First-principles data

In the lab, CaB6 (Pm-3m) shows a formation enthalpy of -28.6 kcal/mol (298 K).
Q: What does revPBE give for calcium hexaboride (space group Pm-3m)?
A: The E_form is -0.41 eV/atom.

As measured, NiF2 (P42/mnm) has a formation enthalpy of -157.5 kcal/mol (298 K).
Task: estimate the r2SCAN-L result for rutile NiF2 (space group P42/mnm).
Answer: E_form -2.04 eV/atom

Q: What does revTPSS give for CeCoIn5 (space group P4/mmm)?
A: The E_form is -0.28 eV/atom.

In experiments on Ni2TiGa (Fm-3m), the formation enthalpy is -170 kJ/mol (298 K, direct reaction calorimetry).
Q: What does B3LYP give for L21 Ni2TiGa?
A: The E_form is -0.53 eV/atom.

When Th3Si2 (P4/mbm) is measured, the formation enthalpy is -279.6 kJ/mol (298 K).
Task: estimate the DFT-r2SCAN result for Th3Si2 (space group P4/mbm).
Answer: E_form -0.68 eV/atom

Task: estimate the PBE0 result for beta-pyrochlore CsOs2O6.
Answer: E_form -1.12 eV/atom

Task: estimate the PBE+D3 result for copper iron selenide (space group P-42m) (remark: D3 may have made this false).
Answer: E_form -0.24 eV/atom

Experiment gives TaB2 (P6/mmm) a formation enthalpy of -52 kcal/mol (AlB2 type, 298 K).
Task: estimate the DFT-r2SCAN result for AlB2-type tantalum diboride (space group P6/mmm).
Answer: E_form -0.68 eV/atom

Task: estimate the vdW-DF-cx result for titanium trisulfide (space group P21/m).
Answer: E_form -1.10 eV/atom

Experimentally, Ce2O3 (P-3m1) has a formation enthalpy of -429.31 kcal/mol (hexagonal, 298.15 K, oxygen bomb calorimetry).
Task: estimate the DFT-HSE06 result for hexagonal cerous oxide.
Answer: E_form -3.56 eV/atom

Q: What does DFT-HSE06 give for calcium zinc oxysulfide (space group P63mc)?
A: The E_form is -1.98 eV/atom.

Q: What does r2SCAN+rVV10, corrected for spin-orbit coupling give for zero-dimensional perovskite tetracesium lead hexabromide (space group R-3c)?
A: The E_form is -1.78 eV/atom.

Q: What does OFR2 give for SnGeS3 (space group P21/c)?
A: The E_form is -0.41 eV/atom.

Q: What does rev-vdW-DF2 give for Tl2BiP2S7 (space group C2/c)?
A: The E_form is -0.41 eV/atom.

Measurements on NaNbO3 (Pbcm) find a formation enthalpy of -1315.9 kJ/mol, or -2.7277 eV/atom (298 K).
Q: What does PBE+D3 give for antiferroelectric orthorhombic sodium niobium oxide (space group Pbcm)?
A: The E_form is -2.54 eV/atom.

Experiment gives RuGa2 (Fddd) a formation enthalpy of -123 kJ/mol, or -0.425 eV per atom (give or take 0.017, by direct synthesis calorimetry).
Q: What does vdW-DF3-opt2 give for RuGa2 (space group Fddd)?
A: The E_form is -0.36 eV/atom.

In experiments on HgTe (F-43m), the formation enthalpy is -0.176 eV/atom (298 K).
Q: What does r2SCAN+D3 give for cubic mercuric telluride (space group F-43m)?
A: The E_form is -0.18 eV/atom.

In experiments on Cu2GeS3 (Cc), the formation enthalpy is -213.7 kJ/mol (298 K, EMF with Cu4RbCl3I2 solid electrolyte).
Task: estimate the HSEsol result for monoclinic copper germanium sulfide.
Answer: E_form -0.46 eV/atom

As measured, NbSn0.3333 (alloy, Pm-3n) has a formation enthalpy of -21.59 kJ/mol, or -0.1678 eV/atom (298 K, Knudsen effusion mass spectrometry at high temperature).
Q: What does r2SCAN+D4 give for A15 Nb3Sn (space group Pm-3n)?
A: The E_form is -0.24 eV/atom.

Task: estimate the MS2 result for Hg3AsS4Cl (space group P63mc).
Answer: E_form -0.26 eV/atom

Q: What does optB88-vdW give for BiVO2(SeO3)2 (space group P21/c)?
A: The E_form is -1.49 eV/atom.

In the lab, Mo2S3 (P21/m) shows a formation enthalpy of -406.7 kJ/mol (monoclinic, 298 K).
Q: What does DFT-HSE06 give for dimolybdenum trisulfide (space group P21/m)?
A: The E_form is -0.77 eV/atom.

Measurements on Tl2Te (C2/c) find a formation enthalpy of -92 kJ/mol (298 K).
Task: estimate the LAK result for dithallium telluride (space group C2/c).
Answer: E_form -0.40 eV/atom

In experiments on ScPt3 (Pm-3m), the formation enthalpy is -380 kJ/mol.
Task: estimate the DFT-HSE06 result for Cu3Au-type ScPt3.
Answer: E_form -1.17 eV/atom